Simulation summary

When hexagonal Fe6P4Sc (P-6m2, no. 187) is calculated with r2SCAN+SOC, the Sc orbital moment for magnetization along [120] is -0.002 μ_B and the orbital contribution to the Sc magnetic moment with spins oriented along the a axis is 0.001 μ_B.
When monoclinic Ag2In2STe3 (C2, no. 5) is calculated with r2SCAN+rVV10 and r2SCAN, the hole-polaron mass m_pol is 0.32 m0.
We ran r2SCAN meta-GGA on V2IrGe (P21/m) and found that its zz component of the Ir electric-field-gradient tensor in its principal axis system is -11.9 ×10²¹ V/m², its Ir-site field-gradient asymmetry parameter is 0.04, its Ir quadrupolar coupling magnitude is 234 MHz and its frequency of the uppermost Ir NQR line is 117 MHz.
We ran r2SCAN meta-GGA on Nb2Co2Pd (P4/mbm) (remark: The state that began with all its spins parallel has moments of quite other sizes, and lies 15 meV per spin above this order in r2SCAN, which is far less than in the model. So its spins don't follow the model, and none of these values can be relied on) and found that its asymptotic Curie temperature is 4.8 K, its magnon bandwidth W is 259 meV and its maximum spin-wave velocity is 73 km/s.
When orthorhombic CuLa2Zr (Cmmm, no. 65) is calculated with r2SCAN meta-GGA, the Cu quadrupolar coupling magnitude is 18.7 MHz and the frequency of the uppermost Cu NQR line is 9.63 MHz.
We ran r2SCAN+SOC on monoclinic MnTe4Ti2 (C2/m, no. 12) and found that its MCA constant is 0.47 MJ/m³ and its E_MAE is 0.18 meV per magnetic atom.
When the 193Ir Mössbauer spectrum of monoclinic Ga2IrLa2 (C2/m, no. 12) is calculated with r2SCAN meta-GGA, the electric quadrupole splitting at the iridium nucleus is 2.99 mm/s, the zz component of the Ir electric-field-gradient tensor in its principal axis system is 17.9 ×10²¹ V/m² and the Ir-site field-gradient asymmetry parameter is 0.73.
We ran r2SCAN meta-GGA on triclinic CuFS (P-1, no. 2) and found that its electronic DOS at the Fermi energy is 0.25 per eV per atom.
In the lab, CuS2Sb (Pnma) shows a volume of 20.69 Å³/atom (diffraction). When chalcostibite CuS2Sb is calculated with revTPSS, the average volume per atom is 20.4 Å^3/atom.
When Ta2VSe2S4 (R3m) is calculated with r2SCAN+SOC, the V orbital moment for magnetization along the c axis is -0.011 μ_B and the orbital contribution to the V magnetic moment with spins oriented along the a axis is 0.005 μ_B.
We ran r2SCAN+rVV10 with HSE06 band edges on an orthorhombic LaScO3 (100)/tetragonal Pb2ZrTiO6 (100) [perovskite (110)] junction (remark: this method missed its lab check) and found that its Ec(film) - Ec(substrate) is 1.98 eV.
We ran r2SCAN+SOC on triclinic S3Sb2 (P-1, no. 2) and found that its electrical conductivity per relaxation time σ/τ of the undoped material at 900 K is 4e-05 ×10¹⁸ per Ω m s.
We ran r2SCAN meta-GGA on tetragonal Al2Au4Sr (I4/mmm, no. 139) and found that its zz component of the Au electric-field-gradient tensor in its principal axis system is 15.4 ×10²¹ V/m² and its Au-site field-gradient asymmetry parameter is 0.28.
We ran r2SCAN meta-GGA on orthorhombic Pd5PtTi6 (Cmmm, no. 65) and found that its zz component of the Pt electric-field-gradient tensor in its principal axis system is -7.40 ×10²¹ V/m² and its Pt-site field-gradient asymmetry parameter is 0.03.
When monoclinic O5Ti3 (C2/m, no. 12) is calculated with r2SCAN+U shifted to the HSE06 gap, the α_dir(589 nm) is 19 per μm.
We ran r2SCAN+SOC on MnCo2Zn (P4/mmm) and found that its Mn orbital moment for magnetization along the c axis is 0.017 μ_B and its orbital contribution to the Mn magnetic moment with spins oriented along the a axis is 0.011 μ_B.
We ran r2SCAN with HSE06 band edges on interstitial F in SrTaF7 (P21/m) and found that its no. of unpaired e⁻ (charge +1) is 0.00.
When tetragonal AlBCu2Se4 (I-4, no. 82) is calculated with r2SCAN meta-GGA (remark: signs depend on the cell's orientation), the nonlinear optical coefficient d14 is -3.16 pm/V.
We ran r2SCAN meta-GGA on the 193Ir Mössbauer spectrum of monoclinic CrIr2Rh6 (C2/m, no. 12) and found that its electric quadrupole splitting at the iridium nucleus is -0.33 mm/s, its zz component of the Ir electric-field-gradient tensor in its principal axis system is -1.97 ×10²¹ V/m² and its Ir-site field-gradient asymmetry parameter is 0.71.
We ran r2SCAN meta-GGA on orthorhombic PdSi2Y3 (Pnma, no. 62) and found that its ρλ along the worst axis is 96.0 ×10⁻¹⁶ Ω m².
When the Zn (0001)/polar orthorhombic hafnia-structured ZrO2 (110) interface is calculated with r2SCAN+rVV10 (remark: this method failed a lab check: a work of adhesion's change between two substrates), the contact angle is 81 degrees.
When the 189Os Mössbauer spectrum of triclinic O12OsPu3Rb2 (P-1, no. 2) is calculated with r2SCAN meta-GGA, the e²qQ for Os is 10.12 mm/s, the zz component of the Os electric-field-gradient tensor in its principal axis system is 14.2 ×10²¹ V/m² and the Os-site field-gradient asymmetry parameter is 0.32.
We ran r2SCAN+SOC on orthorhombic BaP4Te2 (Pnma, no. 62) (remark: The undoped crystal's own electrons and holes change the coefficient by 10 μV/K or more up to 10¹⁸ per cm³ at 900 K, and the second set's often at heavier doping and lower temperature too. Those values hang on the gap, and on giving electrons and holes the same relaxation time. r2SCAN usually makes a gap too narrow. HSE06 gives these bands a gap of 1.64 eV) and found that its undoped thermopower S at 600 K with relaxation time inversely proportional to the DOS is -882 uV/K.
We ran r2SCAN+SOC on rhombohedral Co8VZr3 (R3m, no. 160) and found that its MCA constant is 0.029 MJ/m³.
When orthorhombic CoHfIr (Imma, no. 74) is calculated with r2SCAN+SOC, the Hf orbital magnetic moment (spin quantization axis along b) is -0.026 μ_B, the Ir orbital magnetic moment (spin quantization axis along b) is 0.045 μ_B, the Hf orbital moment for magnetization along the c axis is -0.011 μ_B and the Ir orbital moment for magnetization along the c axis is 0.032 μ_B.
Measurements on MgTiO3 (R-3) find a band gap of 3.7 eV (geikielite). When geikielite (MgTiO3) (R-3) (on the r2SCAN structure) is calculated with G0W0 from HSE06, the theoretical electronic band gap is 6.15 eV.
Experimentally, Cu2S4SiZn (Pmn21) has a smallest direct gap of 3.39 eV (wurtz-stannite, single crystal, E perpendicular to c, extrapolated to 0 K, piezoreflectance). We ran G0W0 from PBE on wurtzite-stannite Cu2S4SiZn (r2SCAN-optimized structure) and found that its theoretical minimum direct band gap is 2.69 eV.
We ran r2SCAN meta-GGA on LaP7 (P21/c) and found that its polaronic electron mass is 1.0 m0.
When tetragonal Fe5Pt (P4/mmm, no. 123) is calculated with r2SCAN+SOC, the upper bound on (BH)_max is 1027 kJ/m³.
We ran r2SCAN meta-GGA on triclinic LaRuY3 (P-1, no. 2) and found that its N(EF) is 0.86 per eV per atom and its bare Sommerfeld coefficient is 10.20 mJ/(mol K²).
We ran r2SCAN meta-GGA on tetragonal O4PtZn2 (P4322, no. 95) and found that its hole-polaron mass m_pol is 9.6 m0.
When monoclinic Cs3Er2PuS6 (C2/m, no. 12) is calculated with r2SCAN+rVV10 (remark: 4f levels left out), the ΔHf (incl. SOC) is -2.089 eV atom⁻¹.